First-principles data

Compound & Space group & Case & Method & Remark & Volume [Å³/atom] & experiment \\
\hline
Sn2ZrPbO6 & P4mm & - & r2SCAN & - & 14.1 & - \\
L10 NiFe & P4/mmm, tetragonal & - & r2SCAN & not the ground state & 11.2 & volume 11.49 Å³/atom (diffraction) \\
YInMn2O7 & Imma, orthorhombic & - & HSE06 & - & 10.6 & - \\
Cd4SSe2Te & P4/mmm, tetragonal & 4.5 GPa & r2SCAN & - & 22.4 & - \\